## In3PAs2(100) slab in Imm2, film 6.4 angstroms in thickness
DFT-HSE06 results
computed smallest valence-to-conduction band gap at the same k-point: 1.528 eV
experimental value: bulk In3PAs2 (alloy, F-43m): band gap = 0.7 eV (0 K, transmission edge and photoluminescence)

## C49 titanium disilicide(001) slab in Cmcm, film 3.6 angstroms in thickness
DFT-PBEsol results
average DOS within approximately ±0.2 eV of the Fermi level: 0.705 states/eV per atom

## C54 TiGe2 in Fddd, Hf substituting for Ti, 12.5% Hf
DFT-r2SCAN results
average DOS within approximately ±0.4 eV of the Fermi level: 0.356 states/eV per atom

## Al6P2NAs3 in P31m
MACE-MPA-0 (machine-learned potential) results
modulus of rigidity (Hill average): 33.66 GPa
polycrystalline Young's modulus (Hill): 89.38 GPa
largest normal-mode wavenumber at the simulation cell's Brillouin-zone center: 530.5 cm-1
enthalpy of mixing ΔH_mix from the P3m1 end members Al2PAs and Al2NAs: 15.28 meV atom⁻¹
Poisson's ratio from the Hill-averaged bulk and shear moduli: 0.328
empirical Vickers hardness estimate: 5.083 GPa

## HfTi2CN2 in Imm2, neutral V_{Hf}, 30-atom host supercell, chemical potentials taken from the elemental phases
DFT-r2SCAN results
formation energy: 4.74 eV

## Nb3Ni8 in C2/m
DFT-PBE results
ρ_calc: 8.943 g/cm³
⟨dNN⟩: 2.570 Å
lattice constant a: 8.360 Å
b: 3.605 Å
c-axis lattice parameter: 9.492 Å
∠(a, c) of the conventional cell: 103.8 deg

## Sn2Se3S in R-3m
DFT-PBE results
remark: doubtful
reciprocal of the direction-averaged inverse hole effective mass: 0.759 m0

## wurtzite InP in P63mc, (10-10) surface, 14.5 Å film
DFT-PBEsol results
remark: doubtful: it includes the strain energy of another functional's geometry
surface energy γ: 0.59 J/m^2
experimental value: InP (F-43m): surface energy = 0.86 J/m² (single crystal, (110) face, indentation bend fracture)

## Ta2O5 (ditantalum pentoxide) in C2/m, P_{O} (site 1 of 3), doped with 20% phosphorus
DFT-PBEsol results
mean dopant–neighbour distance over the 2 closest atoms: 2.447 Å

## Al2EuSi2 in P-3m1
DFT-PBE results
lattice constant a: 4.192 Å
c-axis lattice parameter: 7.002 Å
ρ_calc: 4.084 g/cm³
⟨dNN⟩: 2.627 Å
min. internuclear distance: 2.522 Å
experimental value: a = 4.18, c = 7.252 Å (295 K, powder X-ray diffraction)

## CuAuI2 in P3m1
DFT-PBE results
volume: 31.3 Å^3/atom

## TiSi (titanium monosilicide) in Cmmm, (100) surface, film 9.1 angstroms in thickness
DFT-PBE results
average DOS within approximately ±0.2 eV of the Fermi level: 0.841 states/eV per atom